Cu2GaAlSe4 in I-4, neutral Cu vacancy (V_Cu) (site 1 of 2), 40-atom cell | r2SCAN+D3(BJ)-ATM | calculated widest gap in the density of states around E_F: 1.202 eV | calculated electronic gap between occupied and empty levels: 0.000 eV; vs observed: undoped CuAl0.5Ga0.5Se2 (alloy): band gap 2.21 eV (single crystal, 10 K, from A exciton series, wavelength-modulated reflectivity)
Ta2NbN3 in P-6 | DFT-LDA | lattice constant a: 5.165 angstrom | lattice parameter c: 2.880 angstrom
Pb2SSe in C2/m, (010) surface plane, 4.2 Å film | DFT-LDA | conduction band minimum below the vacuum level: 3.47 eV
manganese metal in Fm-3m, (111) surface plane, 14.2 Å film | revPBE (remark: doubtful) | density of states N(E) averaged over approximately E_F ± 0.2 eV: 1.276 states/eV per atom
MnPd2Li in Fm-3m | r²SCAN (remark: doubtful: it includes the strain energy of another functional's geometry) | ΔE_f: -0.48 eV/atom
Hg2Zn3S2Te3 in Cm, Cu substituting for Zn (site 1 of 3), 1 in 9 | DFT-LDA (remark: doubtful) | total spin magnetic moment of the cell: 0.001 Bohr magnetons | largest local spin magnetic moment μ_spin: 0.000 Bohr magnetons
TaWN2 in Pmn21, (100) surface plane, 7.6 Å film | GGA-PBEsol | surface energy σ: 1.66 J m-2
Mg2Sc in P63/mmc, Ag on the Mg site (Ag_Mg), 1 in 16 | GGA-PBEsol | substitutional energy: -0.17 eV
bismuth telluride iodide in P3m1, neutral H at an interstitial site (H_i), 27-atom cell | r2SCAN+D3(BJ) | largest atomic shift in the host crystal: 0.201 angstrom
zinc silicon nitride in P3m1, (11-20) surface plane, 7.7 Å film | PET-MAD-S 1.6 (machine-learned potential) | surface energy σ: 1.22 J m-2
Pd2Al3 in C2/m, under -1.5% of biaxial strain in the (11-20) plane | GGA-PBEsol | lattice constant a: 7.166 angstrom | b-axis lattice constant: 4.251 angstrom | lattice parameter c: 5.086 angstrom
β-carborundum, (110) surface plane, 12.3 Å film, hydrogen-capped | PBE0@PBE | calculated E_gap: 3.38 eV; vs observed: bulk SiC (cubic, F-43m): band gap 2.39 eV (300 K)
YScIn2N4 in Cm | SevenNet-0 (machine-learned potential) (remark: without LO-TO splitting) | ω_max(Γ): 542 cm⁻¹
3R-molybdenum(IV) selenide in R3m, isolated sheet, 3 layers | PBE+D3(BJ) | cleaving energy: 0.58 J m-2
Cu3Au-type MnPt3 | GGA-PBEsol | density of states N(E) averaged over approximately E_F ± 0.2 eV: 0.825 states/eV per atom | average v_F: 4.048 10⁵ m/s | spin polarization near the Fermi level: 23.71 % | largest local spin magnetic moment μ_spin: 3.752 Bohr magnetons; vs observed: ordered moment 3.6 μB (for Mn, 77 K, neutron diffraction with magnetization)
Sn2SeS3 in P-3m1, sheet, 1 layer | r2SCAN+D3(BJ) | electron effective mass m*: 0.36 m0
HfTiN in Cmmm | MS2 | density of states N(E) averaged over approximately E_F ± 0.4 eV: 0.468 states/eV per atom
PbSnSeTe in R3m, (11-20) surface plane, 4.4 Å film | GGA-PBEsol | ionization energy: 4.67 eV
WRuO4 in Cmmm | GGA-PBEsol (remark: without LO-TO splitting) | ω_max(Γ): 771 cm⁻¹
Al2PAs in R3m | HSE03 | calculated E_gap: 1.86 eV
Al3PAs2 in P3m1, neutral Li at an interstitial site (Li_i), 24-atom cell | GGA-PBEsol (remark: doubtful) | total spin magnetic moment of the cell: 0.314 Bohr magnetons | largest local spin magnetic moment μ_spin: 0.004 Bohr magnetons
Y2ScAlN4 in R3m | GGA-PBE | calculated electronic gap between occupied and empty levels: 0.116 eV
TaGeSi in P3212, (0001) surface, 13.4 Å film | GGA-PBE | density of states N(E) averaged over approximately E_F ± 0.2 eV: 0.628 states/eV per atom
TiMo2Si6 in C222, (001) surface plane, 19.4 Å film | GGA-PBEsol | work function φ: 4.40 eV